DFT results

[PET-OMat-S (machine-learned potential)] AgTlSe2 (space group I41/amd): lowest zone-center optical phonon frequency (negative if imaginary) = 27.51 cm^-1
[PBE+D3(BJ)] W3HfSe6Te2 (space group P3m1): theoretical density = 9.211 g/cc, mean nearest-neighbor separation = 2.604 angstrom, lattice parameter a = 3.421 angstrom, c lattice constant = 25.96 angstrom, average Hf-site bond length (6 nearest neighbors) = 2.631 angstrom
[GLLB-SC] Si2GeO6 (space group C2, No. 5), +2.4% equibiaxial strain in (001), other strain components zero: me* = 0.59 m_0
[PBEsol] Hg3Sn (space group C2/m) (remark: without LO-TO splitting): highest-frequency Γ mode without LO–TO splitting = 133 cm^-1
[r²SCAN] SRO (space group Imma, No. 74): DOS within ~0.4 eV of EF = 0.274 states/eV per atom, degree of spin polarisation around EF = -83.66 %, largest single-site spin moment (m_max) = 1.125 μB; vs lab value: SrRuO3 (Pnma): ordered moment = 1.4 μB (for Ru, neutron powder diffraction)
[PET-OMat-S (machine-learned potential)] Fe6PtCu (space group P4/mmm, No. 123): elastic stiffness constant C44 = 92.86 GPa, Poisson's ratio (Voigt–Reuss–Hill average) = 0.355, polycrystalline longitudinal sound velocity = 4.417 km s⁻¹, transverse acoustic velocity vT in polycrystalline form = 2.092 km s⁻¹, Debye temperature from elastic wave velocities = 303.5 K
[mBJ] YAlGa2N4 (space group I-4, No. 82), uniaxially strained by +1.6% along [001]: me* = 0.32 m_0
[HSE06] Sc2In3Al3N8 (space group Cmm2, No. 35), [100], [001] shear strain component = +0.75%: calculated smallest direct gap = 2.627 eV
[GLLB-SC] open-framework silicon (Si24) (space group Cmcm, No. 63), at p = 6 GPa: me* = 0.30 m_0; vs lab value: Si (phase not stated) at ambient pressure: electron mass = 0.19 m_e (light electrons (smaller of two masses))
[PBE+U] CaNdCoO4 (space group Cmcm, No. 63) (remark: 4f levels left out): calculated Eg sampled on the k-grid (possibly larger than the full-zone gap, set to 0 when less than 0.1 eV) = 0.86 eV
[PET-OMat-S (machine-learned potential)] TaMoN2 (space group P-6, No. 174): G_VRH = 123.9 GPa, Hill Young's modulus EH = 329.6 GPa, elastic stiffness constant C11 = 458.2 GPa, elastic stiffness constant C12 = 282.0 GPa, elastic stiffness constant C13 = 202.8 GPa, elastic stiffness constant C33 = 621.2 GPa
[PBE+U] TiVO4 (space group Cmmm, No. 65), (100) in-plane biaxial strain of +0.8%: calculated energy gap = 0.8 eV